DFT results

1. lithium platinum hydride (LiPtH3) (Pm-3m): the RPA on the volume (on r2SCAN's orbitals) volume in the random-phase approximation 8.68 Å³ per atom
2. Bi2GeTe4 (R-3m): the RPA on the volume (on r2SCAN's orbitals) volume in the random-phase approximation 32.09 Å³ per atom [experimental value: volume = 29.61 Å³/atom (diffraction)]
3. MgSnF4 (C2): the RPA on the volume (on r2SCAN's orbitals) volume in the random-phase approximation 14.42 Å³ per atom
4. lithium scandium oxide (LiScO2) (I4_1/amd): the RPA on the volume (on r2SCAN's orbitals) volume in the random-phase approximation 10.15 Å³ per atom
5. BaIn6 (Cmmm): the RPA on the volume (on r2SCAN's orbitals) volume in the random-phase approximation 29.19 Å³ per atom
6. ThBN (Cmcm): the RPA on the volume (on r2SCAN's orbitals) volume in the random-phase approximation 13.36 Å³ per atom
7. sodium platinum oxide (Na3PtO4) (P2/c): the RPA on the volume (on r2SCAN's orbitals) volume in the random-phase approximation 11.72 Å³ per atom
8. double perovskite TaLa2NaO6: the RPA on the volume (on PBEsol's orbitals) volume in the random-phase approximation 13.81 Å³ per atom
9. β-TaLi3O4: the RPA on the volume (on r2SCAN's orbitals) volume in the random-phase approximation 9.29 Å³ per atom [experimental value: volume = 9.43 Å³/atom (293 K, diffraction)]
10. Na7O2Cl3 (I4/mmm): the RPA on the volume (on PBEsol's orbitals) volume in the random-phase approximation 18.96 Å³ per atom
11. K2In7 intermetallic (P-3m1): the RPA on the volume (on r2SCAN's orbitals) volume in the random-phase approximation 29.52 Å³ per atom
12. Na2UO4 (Pbca): the RPA on the volume (on PBEsol's orbitals) volume in the random-phase approximation 14.55 Å³ per atom [experimental value: Na2UO4 (Pccn): volume = 14.49 Å³/atom (diffraction)]
13. LiRb2AsO4 (Cmc2_1): the RPA on the volume (on r2SCAN's orbitals) volume in the random-phase approximation 16.47 Å³ per atom [experimental value: volume = 16.88 Å³/atom (diffraction)]
14. lithium silver oxide (LiAgO) (I4/mmm): the RPA on the volume (on r2SCAN's orbitals) volume in the random-phase approximation 13.20 Å³ per atom
15. chalcopyrite GaCuTe2: the RPA on the volume (on r2SCAN's orbitals) volume in the random-phase approximation 27.14 Å³ per atom
16. Ag3SiTe4 (I-42m): the RPA on the volume (on r2SCAN's orbitals) volume in the random-phase approximation 30.16 Å³ per atom